DFT results

Formula	Space group	Case	Method	Remark	Mean atomic volume [Å³/atom]	experiment
epsilon-FeSi	P213	-	PET-OMat (a learned potential that was trained on PBE), at its own relaxed structure and not DFT's	-	11.0	-
hexagonal yttrium orthoaluminate	P63/mmc, #194	-	HSE06+D3	-	11.4	volume 12.34 Å³/atom (diffraction)
Au2Ti	I4/mmm, #139	-	vdW-DF2	-	19.0	volume 16.74 Å³/atom (diffraction)
gamma-germanium nitride	Fd-3m, #227	-	PBEsol, at 300 K with vibrations, on the crystal relaxed again in that	-	10.1	-
C15 Fe2Y	-	-	MS2	-	15.8	-
Ba3Se7Th	Imm2, #44	-	revTPSS	-	31.6	-
α-lithium iodate	-	-	PBE0	-	13.6	volume 13.44 Å³/atom (diffraction)
GeLi2Zn	F-43m, #216	-	BEEF-vdW	-	14.9	volume 14.28 Å³/atom (diffraction)
Au2K2S4Sn	P-1, #2	-	DFT (PBE)	-	29.5	volume 26.85 Å³/atom (diffraction)
NbPt3	P21/m, #11	-	rev-vdW-DF2	-	15.7	volume 15.35 Å³/atom (diffraction)
δ-AuSn	P63/mmc, #194	-	revPBE	-	24.4	volume 22.35 Å³/atom (diffraction)
NaCl-type barium sulfide	-	-	vdW-DF2	-	34.9	volume 32.58 Å³/atom (diffraction)
MgCu2	Fd-3m	-	vdW-DF-cx	-	14.2	volume 14.42 Å³/atom (diffraction)
Cs2In2O16Te6	P-1, #2	-	r2SCAN meta-GGA	-	18.4	volume 17.95 Å³/atom (298 K, diffraction)
Ni2SnTi	Fm-3m, #225	-	DFT (PBE)	-	14.4	volume 14.11 Å³/atom (diffraction)
B2 GaNi	-	-	HSE06 hybrid DFT	-	12.0	volume 12.09 Å³/atom (diffraction)
Ga3Ge2Nd3O10S3	P-62c, #190	-	optB88-vdW	-	15.6	-
monoclinic copper(II) fluoride	P21/c, #14	-	PBE0	-	11.8	volume 11.57 Å³/atom (diffraction)
PbSiO3	P2/c	-	revTPSS	-	15.0	volume 14.79 Å³/atom (diffraction)
B2 TiRu	Pm-3m	-	HSE06+D3	-	13.7	volume 14.42 Å³/atom (diffraction)
B2Nd3Ni13	P6/mmm, #191	-	r²SCAN+rVV10	-	12.8	volume 13.14 Å³/atom (diffraction)
magnesium ferrite (MgFe2O4)	Imma, #74	-	revTPSS	-	10.5	MgFe2O4 (P4122): volume 9.98 Å³/atom (diffraction)
sphalerite zinc telluride	-	lattice parameters and atomic positions from r2SCAN+rVV10	AFQMC	in a supercell of 8 atoms, carried to the infinite crystal by the RPA	28.5	volume 28.22 Å³/atom (diffraction)
Ru2Si2U	I4/mmm, #139	-	r²SCAN0	-	16.5	volume 16.40 Å³/atom (diffraction)
L12-ordered Fe3Pt	-	-	DFT (PBE)	-	13.1	volume 14.49 Å³/atom (diffraction)
cesium tetrachloromercurate (Cs2HgCl4)	Pnma, #62	-	r2SCAN meta-GGA	-	36.6	volume 35.14 Å³/atom (diffraction)
niobium nitride (NbN)	Fm-3m, #225	-	PBE+D3	-	10.5	volume 10.57 Å³/atom (diffraction)
alpha-bismuth triborate	C2, #5	-	RPBE	it relaxed far from the starting structure	13.2	volume 11.13 Å³/atom (diffraction)
orthorhombic sodium tetrafluoroborate	-	-	MACE-MPA-0 (a learned potential that was trained on PBE), at its own relaxed structure and not DFT's	-	12.8	volume 12.11 Å³/atom (diffraction)
TbFeO3	Pnma	-	DFT (PBEsol)	-	11.0	volume 11.39 Å³/atom (diffraction)
Rh2SnTi	I4/mmm, #139	-	SCAN	-	15.3	-
Cl5Hg7InS6	P-1, #2	-	B3LYP	it relaxed far from the starting structure	29.8	volume 25.02 Å³/atom (293 K, diffraction)